DFT results

* Mg2Cd2S3Te (space group R3m), (11-20) surface, 6.3 Å film: r2SCAN meta-GGA E<sub>surf</sub> 0.46 J m-2
* tetragonal Fr<sub>2</sub>AsCl<sub>5</sub> (space group No. 107), Te<sub>Cl</sub> center (site 2 of 2), sublattice concentration 1/20: DFT (PBEsol) energy of substitution 2.98 eV
* (010)-oriented monoclinic Si<sub>5</sub>CGe<sub>4</sub> surface (space group No. 8), 5.6 Å thick: r2SCAN meta-GGA (remark: doubtful) electron work function 5.02 eV
* tetragonal Co<sub>2</sub>FeMn (space group No. 119), V<sub>Mn</sub><sup>0</sup> center, supercell size: 32 atoms, reference: pure elements: MS-B86bl (remark: doubtful: it includes the strain energy of another functional's geometry) E<sub>form</sub> 1.48 eV
* epsilon-InSe (space group P-6m2): HISS theoretical largest spacing between adjacent energy levels near the Fermi level 1.476 eV, theoretical HOMO-LUMO energy gap ΔE<sub>HL</sub> 1.476 eV [observed: band gap = 1.31 eV (4 K, near-band-edge photoluminescence peak)]
* 1T-tantalum(IV) sulfide, vanadium-on-Ta substitution, sublattice concentration 1/9: DFT-LDA DOS near E<sub>F</sub> (about ±0.4 eV) 0.462 states/eV per atom, spin polarization P close to the Fermi level 0.04 %, net spin magnetic moment per cell 1.429 μB, highest spin magnetic moment among all atomic sites 1.133 μB
* hexagonal Bi<sub>2</sub>GaHf<sub>6</sub> (space group No. 189): r2SCAN meta-GGA DOS near E<sub>F</sub> (about ±0.4 eV) 0.353 states/eV per atom, modulus of rigidity (Hill average) 57.05 GPa, E<sub>VRH</sub> 146.9 GPa, C11 200.4 GPa, C12 88.27 GPa, C13 79.00 GPa
* (001)-oriented tetragonal MnScGe surface (space group No. 139), 13.4 Å thick: r2SCAN meta-GGA (remark: doubtful) electron work function 2.76 eV